crystal & space group & case & method & remark & mean atomic volume [Å3/atom] & experimental value \\
\hline
GeSi2O6 & C222 & at 12 GPa & rigid-ion Morse (force field) & - & 13.7 & - \\
B2 HfRu & - & - & GGA-PBEsol & - & 16.4 & volume = 16.77 Å³/atom (diffraction) \\
YTaO4 (yttrium orthotantalate) & P-4m2 & - & MACE-MPA-0+D3(BJ) (machine-learned potential) & - & 11.4 & YTaO4 (P2/c): volume = 12.22 Å³/atom (diffraction) \\
PtNi3GeSi3 & Pm & - & GGA-PBEsol & - & 13.0 & - \\
In8P3As5 & Pm & +2% biaxial strain in the (001) plane & GFN1-xTB (tight binding) & - & 28.0 & - \\
Sr2HfSnO6 & P4/m & - & GGA-PBE & - & 13.9 & - \\
SrCaRu2O6 & P4/mmm & - & vdW-DF-cx & doubtful & 12.0 & - \\
CaPbTi2O6 & Amm2 & - & MACE-MPA-0 (machine-learned potential) & - & 13.5 & - \\